Computed values

Task: estimate the vdW-DF-cx result for rutile SnO2 (P42/mnm).
Answer: unit-cell parameter a 4.773 Å and c 3.220 Å
As measured, it has a = 4.738, c = 3.188 Å (rutile, 299 K, X-ray diffraction).

Task: estimate the LDA result for KV2O4(IO3)3 (Ima2).
Answer: unit-cell parameter a 13.653 Å, cell parameter along the b axis 9.914 Å and c 7.644 Å
As measured, it has a = 14.136, b = 10.201, c = 8.064 Å (293 K, diffraction, on the paper's own axes).

Q: What does r²SCAN+D3 give for alpha-BeBr2?
A: The unit-cell parameter a is 5.524 Å, the cell parameter along the b axis is 10.417 Å and the c is 5.521 Å.
In experiments on it, a = 5.569, b = 10.405, c = 5.543 Å (diffraction, on the paper's own axes).

Task: estimate the HSEsol result for BrInSb2Se4 (C2/m).
Answer: unit-cell parameter a 20.863 Å, cell parameter along the b axis 3.974 Å, c 12.003 Å and β 119.30 deg
Experimentally, it has a = 20.772, b = 4.002, c = 11.939 Å (293 K, X-ray diffraction, on the paper's own axes).